Simulation summary

crystal & symmetry & case & theory & remark & result & measured \\
\hline
(100)-oriented tetragonal Sr$_2$Cu$_2$ZnO$_2$Se$_2$ surface & I4/mmm & 6.0 Å thick layer & HSE & - & calculated lowest direct bandgap 1.199 eV & bulk Sr2Cu2ZnO2Se2 (I4/mmm): band gap = 2.16 eV (powder, diffuse reflectance) \\
ZnGeN2 & I-42d & (110) surface, 8.0 Å film & HSE & - & calculated lowest direct bandgap 2.699 eV & bulk ZnGeN2 (beta-NaFeO2-type orthorhombic, Pna21): band gap = 3.4 eV (powder, UV-vis diffuse reflectance) \\
monoclinic CaSb$_2$O$_4$ & C2/m & sheet, 1L nanosheet & r2SCAN+rVV10 & - & calculated lowest direct bandgap 3.733 eV & - \\
(100)-oriented orthorhombic TlPbBr$_3$ surface & Cmcm & 8.7 Å thick layer & GGA-PBEsol & - & calculated lowest direct bandgap 2.772 eV & - \\
(100)-oriented orthorhombic Li$_4$CuNBr$_2$ surface & Immm & 7.3 Å thick layer & HSE & - & calculated lowest direct bandgap 1.754 eV & - \\
monoclinic AgInSTe & Cc & - & HSE & - & calculated lowest direct bandgap 1.164 eV & - \\
SnGe4Te5 & Cm & - & GGA-PBEsol & - & calculated lowest direct bandgap 0.295 eV & - \\
(100)-oriented monoclinic KLiZnTe$_2$ surface & C2/m & 12.0 Å thick layer & N12-SX & - & calculated lowest direct bandgap 2.367 eV & - \\
ScInN2 & Pmc21 & (010) surface, 12.2 Å film & HSE & - & calculated lowest direct bandgap 2.702 eV & - \\
(010)-oriented orthorhombic CdSiN$_2$ surface & Pna2$_1$ & 13.3 Å thick layer & r2SCAN+SOC & - & calculated lowest direct bandgap 2.174 eV & - \\
tetragonal RbKMgH$_4$ & I4mm & - & HSE & - & calculated lowest direct bandgap 4.716 eV & - \\
monoclinic Sr$_2$Zr$_3$O$_8$ & C2/m & - & DFT-LDA & - & calculated lowest direct bandgap 4.047 eV & - \\
W4MoS6Te4 & Cm & - & HISS+SOC & - & calculated lowest direct bandgap 1.459 eV; directionally averaged hole effective mass (harmonic mean) 0.825 mₑ & - \\
BaIn2Ir4Sn4 & I-42m & - & BLYP & doubtful: the gap is so narrow that the bands may be crossed or inverted & calculated lowest direct bandgap 0.270 eV & - \\
(111)-oriented cubic Sr$_2$RuH$_6$ surface & Fm-3m & 13.0 Å thick layer & HISS+SOC & - & calculated lowest direct bandgap 3.776 eV & - \\
(100)-oriented tetragonal BeZn$_4$S$_5$ surface & I-4m2 & 5.6 Å thick layer & GGA-PBEsol & - & calculated lowest direct bandgap 2.590 eV & - \\
monoclinic YSeO$_3$F & P2$_1$/c & - & HSE & - & calculated lowest direct bandgap 6.084 eV & - \\
Hg3SeTe2 & Imm2 & (010) surface, 6.8 Å film & GGA-PBEsol & - & calculated lowest direct bandgap 0.734 eV & - \\
triclinic KBr$_3$ (potassium tribromide) & P-1 & (001) slab, 14.0 Å thick layer & HSE & - & calculated lowest direct bandgap 2.941 eV & - \\
(110)-oriented antifluorite magnesium germanide surface & - & 13.5 Å thick layer & r²SCAN & - & calculated lowest direct bandgap 0.767 eV & bulk Mg2Ge (Fm-3m): smallest direct gap = 1.64 eV \\
monoclinic ZrTiO$_4$ (zirconium titanate) & C2/m & - & HSE & - & calculated lowest direct bandgap 4.486 eV & ZrTiO4 (alloy, Pbcn): band gap = 3.65 eV (diffuse reflectance at room temperature) \\
(11-20)-oriented rhombohedral YAuO$_2$ surface & R-3m & 12.4 Å thick layer & r2SCAN+D3(BJ) & - & calculated lowest direct bandgap 2.957 eV & - \\
BaCaS2 & P63/mmc & (11-20) surface, 10.4 Å film & HSE & - & calculated lowest direct bandgap 2.934 eV & - \\
monoclinic InGa$_3$Al$_2$As$_6$ & C2 & - & GGA-PBEsol & - & calculated lowest direct bandgap 0.736 eV & - \\
(100)-oriented orthorhombic CdHg$_2$S$_3$ surface & Imm2 & 12.4 Å thick layer & HISS & - & calculated lowest direct bandgap 1.929 eV & - \\
trigonal CdGa$_2$HfO$_6$ & P-3m1 & - & HSE & - & calculated lowest direct bandgap 2.765 eV & - \\
LuLi$_2$KSb$_2$(11$\bar{2}$0) surface & P$\bar{3}$m1, No. 164 & 11.5 Å thin film & HSE & - & calculated lowest direct bandgap 1.623 eV & - \\
(100)-oriented monoclinic K$_2$HOBr surface & P2$_1$/m & 19.0 Å thick layer & WC & - & calculated lowest direct bandgap 3.444 eV & - \\
MgZn3O4 & - & (100) film, about 11 Å thick & GGA-PBEsol & - & calculated lowest direct bandgap 1.521 eV & - \\
(100)-oriented monoclinic MgPb$_4$Se$_5$ surface & C2/m & 12.2 Å thick layer & WC & - & calculated lowest direct bandgap 1.065 eV & - \\
(11-20)-oriented rhombohedral Cd$_3$Zn$_2$Se$_2$Te$_3$ surface & R3m & 4.4 Å thick layer & HISS & - & calculated lowest direct bandgap 3.144 eV & - \\
orthorhombic Ag$_2$TeS$_2$Se & Cmc2$_1$ & - & HISS & - & calculated lowest direct bandgap 2.713 eV & - \\